- SnBiCu₆ (No. 187): HSE06 volume 15.3 Å³ per atom
- 1T-Sc2CCl2 (P-3m1): rVV10 volume 18.3 Å³ per atom
- USbTe (P4/nmm): r2SCAN volume 29.4 Å³ per atom [measured: volume = 28.15 Å³/atom (diffraction)]
- SnBaF₆ (No. 225), +1.6% (111) biaxial strain: PBEsol volume 23.6 Å³ per atom
- B4NAsSb2 (Amm2): vdW-DF2 volume 15.1 Å³ per atom
- Ti2TaC (P63/mmc): HSE06 volume 14.2 Å³ per atom
- ZnCa₄S₅ (No. 166): r2SCAN volume 21.7 Å³ per atom
- TiCaGe₂O₇ (No. 5), +1% (001) biaxial strain: MACE-MPA-0 (machine-learned potential) volume 12.9 Å³ per atom
- Al₅Cu₃NiIr (No. 99): BEEF-vdW volume 13.3 Å³ per atom
- InPt₂ (No. 194), +1% (0001) biaxial strain: WC volume 17.1 Å³ per atom
- Zn3Bi2 (P-3m1): r2SCAN volume 24.1 Å³ per atom
- PtRu₂W (No. 38): PBEsol volume 14.3 Å³ per atom
- Sn₃Mg₄S₇ (No. 44), at 1 GPa: PET-OMat-S+D3(BJ) (machine-learned potential) volume 20.0 Å³ per atom
- ordered Sn₀.₅Ge₀.₅ (No. 38), uniaxial strain ε = -1.5% along [100]: r2SCAN volume 23.1 Å³ per atom
- CH4N2Se (P4/nmm), at 1 GPa: rev-vdW-DF2 volume 11.4 Å³ per atom
- UGe₂ (No. 65), +4.5% (100) biaxial strain: PBEsol volume 20.2 Å³ per atom
- Ag₃POSe₃ (No. 8): HSE06 volume 23.5 Å³ per atom
- In₃CuLa₄ (No. 123): PBEsol volume 27.6 Å³ per atom
- ZrMnLi₂Se₄ (No. 10), FM ordering: r2SCAN volume 20.5 Å³ per atom
- GaNiRu₂Zr₄ (No. 166), uniaxial strain ε = +1.6% along [0001]: PET-MAD-S 1.6 (machine-learned potential) volume 17.5 Å³ per atom
- ordered Hf₀.₂₅Zr₀.₇₅TiGe (No. 38), -1.2% (010) biaxial strain: PBEsol volume 17.2 Å³ per atom
- 2H-GaP: GFN1-xTB (tight binding) volume 22.5 Å³ per atom [measured: GaP (F-43m): volume = 20.24 Å³/atom (diffraction)]
- RhNaF₆ (No. 148), +0.5% (0001) biaxial strain: r2SCAN (remark: doubtful: the cell may not be fully relaxed) volume 13.8 Å³ per atom
- Cr₂Ta₅ (No. 166), +0.75% (0001) biaxial strain: optPBE-vdW volume 16.6 Å³ per atom